Calculations on CaCu3O4 in Cmmm with DFT (r2SCAN) yield an a-axis length of 5.423 Å, a b lattice parameter of 10.83 Å and a c-axis lattice parameter of 3.271 Å.
Calculations on neutral ruthenium on the platinum site (5-fold site) in Ca₂RuPt₃Si₄ in #115 (relative to the pure elements, supercell of 30 atoms) with optB88-vdW yield a formation energy E_f of 1.20 eV.
With hybrid DFT (HSE06), we obtain for the (001) surface of Ta2Rh2In in I4/mmm (8.4 Å film) a density of electronic states g(E) within roughly 0.2 eV on either side of the Fermi level of 0.821 states/eV per atom.
Calculations on the (112̄0) SrNi₂Ge surface in #166 (8.2 Å thin film) with hybrid DFT (HSE06) (remark: doubtful: it includes the strain energy of another functional's geometry) yield a surface energy γ of 1.21 J/m2.
With vdW-DF3-opt2, we obtain for the (110) NbP₂ surface in #12 (6.0 Å thin film) (remark: doubtful: it includes the strain energy of another functional's geometry) a surface energy γ of 1.81 J/m2.
Calculations on Co₂Ge₃ in #15 with MACE-MPA-0 (machine-learned potential) yield a volume of 14.8 Å^3/atom.
Calculations on a neutral Mo vacancy (site 2 of 4) in MoO3 in P1 (32-atom cell, Mo-rich) with DFT (PBEsol) yield a formation energy E_f of 10.62 eV.
With HSEsol, we obtain for Nb₄NiGa in #124 a density of electronic states g(E) within roughly 0.4 eV on either side of the Fermi level of 0.573 states/eV per atom.
Calculations on PdSnF₆ in #163 with SevenNet-0 (machine-learned potential) (remark: doubtful: the cell is unstable against strain in DFT) yield a Voigt–Reuss–Hill shear modulus of 12.03 GPa, a Young's modulus E in the Hill approximation of 31.60 GPa, an elastic stiffness c11 of 39.16 GPa, an elastic stiffness c12 of 17.57 GPa, an elastic stiffness c13 of 22.54 GPa and an elastic stiffness c33 of 56.87 GPa.
Calculations on a neutral vacant hydrogen site in CaCdPH in #186 (32-atom simulation cell) with PBEsol+D3 (remark: doubtful: a missing or small moment may come from starting with too little spin, or none) yield a net μ_spin per cell of 0.000 μB and a maximum spin magnetic moment on a single atom of 0.000 μB.
In the lab, Mn2Ga5 (P4/mbm) shows a saturation moment per atom of 0.3871 μB (magnetisation measurement). Calculations on Mn₂Ga₅ in #127 with DFT (r2SCAN) yield a net spin moment of 0.74 μB per atom.
With hybrid DFT (HSE06), we obtain for Zn₃Se₂Te in #186 a calculated widest DOS gap near the Fermi level EF of 1.542 eV and a calculated HOMO-LUMO gap of 1.542 eV.
With DFT (LDA), we obtain for the (110) SrV₃O₈ surface in #12 (14.0 Å thin film) a net spin moment of 0.08 μB per atom.
Calculations on a nickel-for-manganese substitution in Rb₂NaMnF₆ in #139 (1/4 substitution) with DFT (r2SCAN) (remark: doubtful: the moment doesn't fit the electron count, so bands are partly filled on this k-mesh) yield a net μ_spin per cell of 13.11 μB and a maximum spin magnetic moment on a single atom of 3.245 μB.
With hybrid DFT (HSE06), we obtain for a neutral native hafnium interstitial in Hf₆Ir₅Rh in #2 (24-atom simulation cell) a density of electronic states g(E) within roughly 0.4 eV on either side of the Fermi level of 0.391 states/eV per atom.
With r2SCAN+rVV10, we obtain for a two-dimensional structure of Cr₃CoTe₈ in #12 (1-layer slab) an energy of cleavage of 0.48 J/m2.
With DFT (PBEsol), we obtain for the (001) LaBiO₄ surface in #15 (10.3 Å thin film) an E_vac − E_CBM of 5.17 eV.
With vdW-DF-cx, we obtain for Na2MgAlF7 in Imma a calculated widest DOS gap near the Fermi level EF of 6.982 eV and a calculated HOMO-LUMO gap of 6.982 eV.
With DFT (PBEsol), we obtain for a neutral Ca-on-Se antisite (next to 6 La) in CaLa3Se4 in Pm-3m (32-atom cell) a density of electronic states g(E) within roughly 0.4 eV on either side of the Fermi level of 0.507 states/eV per atom.
Calculations on the (101) Nb₅Ir₄Pd surface in #123 (11.2 Å thin film) with DFT (r2SCAN) yield a density of electronic states g(E) within roughly 0.2 eV on either side of the Fermi level of 0.782 states/eV per atom.
With hybrid DFT (HSE06), we obtain for a neutral Co vacancy in Sc2Co2Si in C2/m (35-atom cell) a density of electronic states g(E) within roughly 0.4 eV on either side of the Fermi level of 0.573 states/eV per atom.
Calculations on the (112̄0) Ti₂SnN surface in #194 (4.7 Å thin film) with r2SCAN+SOC yield a calculated bandgap of 0.00 eV.
With HISS+SOC, we obtain for the (100) surface of Sr4BiTe2Br in I4/mmm (9.9 Å film) an ionisation energy of 3.52 eV.
With optB88-vdW, we obtain for a copper-for-silicon substitution (site 2 of 2) in kyanite (Al₂SiO₅) in #2 (1/8 substitution) a net μ_spin per cell of 2.998 μB and a maximum spin magnetic moment on a single atom of 1.013 μB.
With DFT (r2SCAN), we obtain for the (110) surface of NbW2Si6 in I4/mmm (6.8 Å film) an E_vac − EF of 4.17 eV.
With DFT (PBEsol), we obtain for the (112̄0) MgYAlGe₂ surface in #156 (6.4 Å thin film) a surface energy γ of 1.17 J/m2.
Calculations on Mo substituting for V in TaV2Ge6 in C222 (1 in 8) with PET-MAD-S 1.6 (machine-learned potential) yield a ΔE_sub of 0.14 eV.
With MACE-MPA-0 (machine-learned potential), we obtain for Hf2ZnN in R-3m a volume of 15.5 Å^3/atom.
Calculations on the (101) TiAu₂ surface in #139 (12.7 Å thin film) with DFT (PBEsol) yield an E_vac − EF of 5.06 eV.
With r2SCAN+rVV10, we obtain for the (112̄0) CoNi₃Cu₄ surface in #160 (6.2 Å thin film) a density of electronic states g(E) within roughly 0.2 eV on either side of the Fermi level of 0.700 states/eV per atom, a spin polarisation near the Fermi level of -56.85 % and a maximum spin magnetic moment on a single atom of 2.119 μB.
Calculations on Rb₂In₂As₂O in #12 with hybrid DFT (HSE06) yield a calculated direct band gap of 1.552 eV.
Calculations on the (101̄0) Ti₂Al surface in #189 (13.0 Å thin film) with DFT (LDA) yield a calculated bandgap of 0.00 eV.